Compound	Symmetry	System	Functional	Computed E_g (direct) [eV]	measured
ordered W0.5Mo0.5SSe	P-6m2	under biaxial strain of -1.5% in the (0001) plane	GW (G0W0 from PBE)	1.823	W0.5Mo0.5SSe (alloy, P63/mmc): optical gap = 1.74 eV (nanostructure, UV-Vis absorbance)
lead dibromide	Cmce	under biaxial strain of +3% in the (001) plane	DFT (LDA)	2.340	unstrained PbBr2 (Pnma): band gap = 4.1 eV (8 K, two-photon excitation spectroscopy)
calcium diiodide	Pnnm	uniaxial strain ε = +1.6% along [010]	DFT (LDA)	3.057	-
ordered Mg0.5Cd0.5Se	I-42d	-	r2SCAN+rVV10	2.106	-
MgO2Sn	P4mm	-	HSE06@PBE	2.797	-
wurtzite aluminium antimonide	P63mc	uniaxial strain ε = -0.75% along [0001]	GW (G0W0 from PBE)	1.466	unstrained AlSb (zincblende, F-43m): smallest direct gap = 2.32 eV (77 K, optical)
cubic perovskite CaSnO3	Pm-3m	-	DFT-PBE	2.813	-
CO4Si	I41md	uniaxial strain ε = +2.4% along [110]	DFT-PBEsol	4.796	-
In5N6Y	C2/m	same cell size and shape as YSc5N6	rev-vdW-DF2	0.693	-
barium tin oxide	Pm-3m	at a pressure of 8 GPa	AM05	1.294	BaSnO3 (cubic perovskite, Pm-3m) at ambient pressure: smallest direct gap = 3.57 eV (single crystal, 300 K, STEM-EELS)
yttrium oxide chloride	-	nanosheet, same cell size and shape as BiOCl	HSE06@PBE	6.677	-
CdHgTe3Zn	Imm2	-	PW91	0.414	-
cotunnite (lead dichloride)	-	under biaxial strain of +2.25% in the (010) plane	PBE0@PBE	5.722	unstrained PbCl2 (orthorhombic, Pnma): band gap = 4.88 eV (298 K)
bismuth triselenide	Pnma	-	r2SCAN+rVV10	1.202	Bi2Se3 (tetradymite, R-3m): band gap = 0.27 eV (298 K)
SSeW	P3m1	-	PBE0@PBE	2.176	SSeW (alloy, P63/mmc): optical gap = 1.77 eV (1 layer, micro-photoluminescence peak)
AgCl2Rb	P-3m1	-	PBE+D3(BJ)	2.521	-